First-principles data

With HSE06, we obtain for monoclinic InHg$_{2}$AgSeS$_{3}$ (#8) an average volume per atom of 26.2 Å^3/atom. With PET-OMat-S (machine-learned potential), we obtain for tetragonal Cu$_{3}$CaSi (#107) an average volume per atom of 16.6 Å^3/atom. With LAK, we obtain for cubic In$_{2}$Pt (#225) (biaxially strained by +2.4% in the (111) plane) an average volume per atom of 23.8 Å^3/atom. Experimentally, unstrained In2Pt (Fm-3m) has a volume of 21.48 Å³/atom (diffraction). Calculations on K2HfCl2I4 (C2/m) (+2.4% uniaxial strain along [001]) with PBEsol yield an average volume per atom of 36.2 Å^3/atom. Calculations on hexagonal TaNb$_{4}$C$_{2}$N$_{3}$ (#187) with mBEEF yield an average volume per atom of 10.9 Å^3/atom. With SevenNet-l3i5 (machine-learned potential), we obtain for orthorhombic BiInO$_{4}$ (#65) an average volume per atom of 14.0 Å^3/atom. Calculations on Zn5NiO6 (C2/m) with PBEsol yield an average volume per atom of 9.6 Å^3/atom. Calculations on monoclinic InAl$_4$BiSb$_4$ (Cm) with PBEsol yield an average volume per atom of 30.7 Å^3/atom. With MACE-MPA-0 (machine-learned potential), we obtain for monoclinic ordered Mg$_{0.5}$Cd$_{0.25}$Zn$_{0.25}$Se (#8) (biaxially strained by +0.8% in the (001) plane) an average volume per atom of 27.3 Å^3/atom. With r²SCAN, we obtain for tetragonal NbFr$_{2}$SeCl$_{5}$ (#107) (under uniaxial strain of -3% in the [001] direction) an average volume per atom of 33.2 Å^3/atom. With HSE06, we obtain for SnTe (R3m) an average volume per atom of 32.8 Å^3/atom. Experimentally, SnTe (Fm-3m) has a volume of 31.11 Å³/atom (diffraction). Calculations on rhombohedral Sn$_{3}$Si$_{4}$C$_{3}$ (#160) (biaxially strained by +1% in the (0001) plane) with HISS yield an average volume per atom of 17.7 Å^3/atom. With r2SCAN+SOC, we obtain for orthorhombic ordered PbGe$_{0.25}$Sn$_{0.75}$ (#38) an average volume per atom of 36.9 Å^3/atom. Calculations on PdAuCu (I4mm) with SOGGA11 (remark: doubtful: it relaxed to a cell whose proportions differ from the given one's by over 8%) yield an average volume per atom of 15.0 Å^3/atom. With rVV10, we obtain for Sb₂SSeTe (No. 11) an average volume per atom of 29.9 Å^3/atom. With HSEsol, we obtain for orthorhombic GaRu$_{3}$NbTi (#38) (under uniaxial strain of -3% in the [001] direction) an average volume per atom of 13.9 Å^3/atom. With BEEF-vdW, we obtain for tetragonal AlCuCr (#129) an average volume per atom of 12.7 Å^3/atom. With HSE06, we obtain for tetragonal Fe$_{2}$CrCSn (#123) (under uniaxial strain of -3% in the [001] direction) (remark: doubtful) an average volume per atom of 13.9 Å^3/atom. Calculations on orthorhombic Pt$_{6}$TiHf$_{2}$Sr$_{3}$ (#65) with r²SCAN yield an average volume per atom of 20.9 Å^3/atom. Calculations on orthorhombic GaLaOS$_{2}$ (#57) with BEEF-vdW yield an average volume per atom of 19.0 Å^3/atom. Calculations on wulfenite (lead molybdenum oxide) (#88) with PBEsol yield an average volume per atom of 14.7 Å^3/atom. When PbMoO4 (I41/a) is measured, the volume is 14.88 Å³/atom (diffraction). With LAK, we obtain for white tin (elemental tin) (biaxially strained by -0.8% in the (100) plane) an average volume per atom of 29.7 Å^3/atom. Experimentally, unstrained Sn (I41/amd) has a volume of 27.05 Å³/atom (diffraction). Calculations on tetragonal Nb$_{3}$V$_{4}$ (#139) with r2SCAN+SOC yield an average volume per atom of 15.4 Å^3/atom. Calculations on rhombohedral NbZrC$_{2}$ (#166) with PBEsol yield an average volume per atom of 11.8 Å^3/atom.